DFT results

When α-TiAu is calculated with DFT-PBEsol, the average volume per atom is 16 Å3/atom. In the lab, TiAu (Pm-3m) shows a volume of 17.23 Å³/atom (diffraction).

We ran r²SCAN+D4 on LiF in No. 225 and found that its average volume per atom is 8 Å3/atom. In experiments on LiF (Fm-3m), the volume is 8.17 Å³/atom (diffraction).

We ran revPBE on Tl2CdSnSe4 in No. 121 and found that its average volume per atom is 32 Å3/atom.

We ran MS2 on LuCo3B2 in P6/mmm and found that its average volume per atom is 10 Å3/atom. When it is measured, the volume is 10.77 Å³/atom (diffraction).